Simulation summary

When monoclinic Al2SeSBrCl in No. 6 (superlattice with a 1 + 1 repeat) is calculated with HSE06+D3, the mean shortest distance from Cl to any other atom is 2.077 Å and the mean shortest distance from Br to any other atom is 2.231 Å.

We ran PET-OMAD-S (machine-learned potential) on tetragonal Mg2Ag2AsP in No. 129 (superlattice with a 2 + 2 repeat) and found that its cell volume per atom is 17.9 Å³/atom.

When tetragonal La2Lu2SiGeO in No. 123 (superlattice with a 2 + 2 repeat) is calculated with SevenNet-l3i5 (machine-learned potential), the formation energy per atom is -1.45 eV/atom.

When InBiV2O8 in P2/c (2 + 2 superlattice) is calculated with DFT (r2SCAN), the crystal density is 6.470 g/cm3, the mean NN distance is 1.826 Å, the unit-cell edge length a is 5.066 Å, the b-axis lattice constant is 11.24 Å, the c lattice constant is 4.990 Å and the conventional unit cell angle β is 90.56 °.

When Sn3Se in Pmm2 is calculated with rMS-RPBEl, the formation energy per atom is -0.11 eV/atom.

When tetragonal Pd4AgAuSn2 in No. 123 (superlattice with a 1 + 1 repeat) is calculated with vdW-DF3-opt2, the DOS within ~0.4 eV of E_F is 0.399 states/eV per atom.

We ran DFT (PBEsol) on delta-AuSn in P63/mmc and found that its cell volume per atom is 22.6 Å³/atom. In experiments on AuSn (P63/mmc), the volume is 22.35 Å³/atom (diffraction).

When SrMgPd2Si2 in P-3m1 is calculated with DFT (r2SCAN), the DOS within ~0.4 eV of E_F is 0.378 states/eV per atom.

We ran r2SCAN+rVV10 on trigonal Zr6CN in No. 149 and found that its DOS within ~0.4 eV of E_F is 0.741 states/eV per atom.

When rhombohedral Pt2Mg3Ag3 in No. 166 (superlattice with a 1 + 1 repeat) is calculated with EAM (force field), the bulk elastic modulus is 73 GPa.

We ran OFR2 on A15 Mo3Ga in No. 223 and found that its calculated band-gap energy is 0.00 eV. As measured, it has a band gap of 0 eV (a metal, no gap).

We ran DFT (r2SCAN) on tetragonal MnCu4ZnInGa in No. 123 (superlattice with a 1 + 1 repeat) and found that its net spin moment is 0.48 Bohr magnetons per atom.

We ran hybrid DFT (HSE06) on tetragonal Tm2PdPtSb2 in No. 115 (superlattice with a 1 + 1 repeat) (remark: doubtful) and found that its calculated band-gap energy is 0.31 eV.

When scheelite-type strontium molybdate in No. 88 is calculated with PET-OMAD-S+D3(BJ) (machine-learned potential), the cell volume per atom is 14.0 Å³/atom. Measurements on it find a volume of 14.64 Å³/atom (298 K, diffraction).

We ran DFT (PBEsol) on Zr2CuP2 in P63/mmc and found that its bulk elastic modulus is 156 GPa.

When monoclinic Zr6Si2BC in No. 12 (superlattice with a 1 + 1 repeat) is calculated with r2SCAN-L (remark: doubtful: it includes the strain energy of another functional's geometry), the formation energy per atom is -0.74 eV/atom.